With DFT-PBEsol, we obtain for Li<sub>2</sub>MgPb (space group Fm-3m, #225) a bulk modulus of 33 GPa.
With RPBE, we obtain for alpha-CoO<sub>4</sub>S a computed band gap of 0.55 eV.
Calculations on MgNiO<sub>6</sub>Ti<sub>2</sub> (space group R3, #146) with DFT-PBEsol (remark: doubtful) yield a mean electron mass of 2.92 m_e.
With DFT (LDA), we obtain for AuCu<sub>3</sub>Sn<sub>4</sub> (space group P-3m1, #164) (+2.4% shear deformation between [11-20] and [1-100]) a computed band gap of 0.00 eV.
Calculations on trigonal In<sub>2</sub>GaAlN<sub>4</sub> (space group P3m1, no. 156) with DFT-PBE yield a bulk modulus of 145 GPa.
Calculations on ordered Sn<sub>0.25</sub>Si<sub>0.25</sub>Ge<sub>0.5</sub> (space group Pmm2, #25) with DFT-PBEsol yield a shear modulus (Hill average) of 40.48 GPa, a Young's modulus (Hill average) of 100.2 GPa, a Poisson's ratio (Hill average) of 0.237, a Vickers hardness (empirical estimate) of 6.112 GPa, a longitudinal speed of sound in a polycrystal of 4.903 km/s and a transverse speed of sound in a polycrystal of 2.877 km/s.
Calculations on cubic PbVO3 (space group Pm-3m) (at 12 GPa) with PBE+U (remark: doubtful) yield a largest spin moment on one atom of 1.188 μB.
Measurements on unstrained NiSi (Pnma) find a volume of 12.09 Å³/atom (diffraction). Calculations on B31 NiSi (uniaxially strained by +2.4% along [001]) with CHGNet 0.3.0 (machine-learned potential) (remark: doubtful: it relaxed to a cell whose proportions differ from the given one's by over 8%) yield a volume of 12.2 Å³/atom.
Calculations on PPbSY (space group P4/mmm, #123) (under biaxial strain of +2.4% in the (001) plane, other dimensions fixed) with DFT-PBE (remark: without LO-TO splitting) yield a top optical phonon of 196 cm-1.
Calculations on FeMnNi<sub>2</sub> (space group Pmm2, #25) with MACE-MPA-0 (machine-learned potential) yield a shear modulus (Hill average) of 85.99 GPa, a Young's modulus (Hill average) of 216.5 GPa, a Poisson's ratio (Hill average) of 0.259, a longitudinal speed of sound in a polycrystal of 5.692 km/s, a transverse speed of sound in a polycrystal of 3.247 km/s and an elastic Debye temperature of 474.4 K.
With DFT-PBEsol, we obtain for GeHf<sub>2</sub>O<sub>8</sub>Si (space group I-4m2, #119) a volume of 11.2 Å³/atom.
Calculations on AlN<sub>4</sub>Y<sub>3</sub> (space group R-3m, #166) with DFT-r2SCAN yield an elastic constant C33 of 377.7 GPa, an elastic constant C44 of 111.4 GPa, a Poisson's ratio (Hill average) of 0.278, a longitudinal speed of sound in a polycrystal of 7.435 km/s, a transverse speed of sound in a polycrystal of 4.120 km/s and an elastic Debye temperature of 580.4 K.
With AM05, we obtain for Ba<sub>2</sub>O<sub>6</sub>SnTi (space group Fm-3m, #225) a computed band gap of 2.65 eV.
Calculations on Ag<sub>3</sub>NbS<sub>4</sub> (space group P-43m, #215) with MACE-MPA-0 (machine-learned potential) yield a shear modulus (Hill average) of 10.92 GPa, a Young's modulus (Hill average) of 28.15 GPa, an elastic constant C11 of 47.19 GPa, an elastic constant C12 of 9.67 GPa, an elastic constant C44 of 7.48 GPa and a Poisson's ratio (Hill average) of 0.288.
With PET-OMat-S (machine-learned potential), we obtain for ordered Ta<sub>0.4</sub>Nb<sub>0.6</sub>N (space group P-6m2, #187) (biaxially strained by -2.25% in the (0001) plane) a lowest optical phonon at the zone centre (negative if imaginary) of 87.76 cm⁻¹.
Calculations on LiPd<sub>2</sub>Sn (space group Fm-3m, #225) with rev-vdW-DF2 yield a bulk modulus of 105 GPa.
With DFT-r2SCAN, we obtain for beta-Fe<sub>2</sub>O<sub>5</sub>P (under 2.5 GPa) a change in volume of -1.365 %.
With DFT-r2SCAN, we obtain for HfO<sub>9</sub>PbSi<sub>3</sub> (space group P-6c2, #188) a hole mass (harmonic mean over directions) of 1.152 m_e.
With PET-OMat-S (machine-learned potential), we obtain for HgMn<sub>3</sub>STe<sub>3</sub> (space group P3m1, #156) a shear modulus (Hill average) of 10.46 GPa, a Young's modulus (Hill average) of 28.46 GPa, an elastic constant C11 of 46.45 GPa, an elastic constant C12 of 24.77 GPa, an elastic constant C13 of 27.97 GPa and an elastic constant C33 of 51.63 GPa.
Calculations on PtAl (space group Pm-3m) (on the lattice of CoAl) with DFT-PBEsol yield a mean distance to the nearest neighbour of 2.451 Å and a mean distance from the Pt site to its 8 nearest neighbours of 2.451 Å.
With DFT-PBE, we obtain for F<sub>5</sub>InOSb (space group C2/m, #12) (remark: doubtful: it includes the strain energy of another functional's geometry) an energy of formation of -2.10 eV/atom.
With PBE0, we obtain for CdS<sub>3</sub>Zn<sub>2</sub> (space group P3m1, #156) a computed band gap of 3.12 eV.
Calculations on AgLuO<sub>12</sub>V<sub>4</sub> (space group P-1, #2) with DFT-PBEsol (remark: doubtful) yield a hole mass (harmonic mean over directions) of 6.849 m_e.
Calculations on CoFe<sub>2</sub>Pt (space group P4/mmm, #123) (lattice fixed to that of RuFe<sub>2</sub>Pt) with DFT-PBE yield a net moment of 0.00 μB/atom.
Calculations on Na2PtC2 (space group P-3m1) with DFT-PBE yield a computed band gap of 0.30 eV.
Calculations on Al<sub>2</sub>Rh (space group Fm-3m, #225) (lattice fixed to that of PtAl<sub>2</sub>) with WC yield a density of states within about 0.2 eV of the Fermi level of 0.492 states/eV per atom and a mean Fermi velocity of 7.900 10⁵ m/s.
When KO3Ta (Pm-3m) is measured, the electronic permittivity is 4.3 (single crystal, infrared reflectivity) and the refractive index is 2.216 (single crystal). With DFT-PBE, we obtain for KO<sub>3</sub>Ta (space group Pm-3m, #221) a mean electronic relative permittivity of 5.500, a long-wavelength refractive index (mean over directions) of 2.345 and a birefringence (extraordinary less ordinary index) of 0.000.
With PBE+D3(BJ), we obtain for NbPtSe<sub>4</sub> (space group P2/m, #10) (lattice fixed to that of NbPtS<sub>4</sub>) a mean distance to the nearest neighbour of 2.532 Å and a mean distance from the Se site to its 3 nearest neighbours of 2.547 Å.
Calculations on ordered WS<sub>0.5</sub>Se<sub>1.5</sub> (space group P3m1, #156) with rev-vdW-DF2 yield an energy relative to the Pmn21 order of 3.470 meV/atom.
Calculations on CaMg4Y (space group P-6m2) (-1.6% biaxial strain in the (0001) plane) with WC yield a volume of 25.6 Å³/atom.
With DFT-PBEsol, we obtain for ilmenite-type O<sub>3</sub>SnZn (space group R-3, #148) a mean electron mass of 0.19 m_e.
With DFT-r2SCAN, we obtain for AgCu<sub>2</sub>Sn (space group R-3m, #166) a density of states within about 0.2 eV of the Fermi level of 0.218 states/eV per atom.